Computed values

1. CsAlF4 (space group I-4m2): SCAN average volume per atom 18.9 Å3/atom; vs observed: CsAlF4 (P-62m): volume = 16.12 Å³/atom (diffraction)
2. GaAlNAs (space group P3m1): DFT-PBE average volume per atom 16.9 Å3/atom
3. Eu2 Mg1 O6 W1 (space group Fm-3m, cubic): PBE+U average volume per atom 12.9 Å3/atom
4. Mg2 O5 Zn3 (space group R3m, rhombohedral), -0.75% (11-20) biaxial strain: DFT-PBEsol average volume per atom 11.8 Å3/atom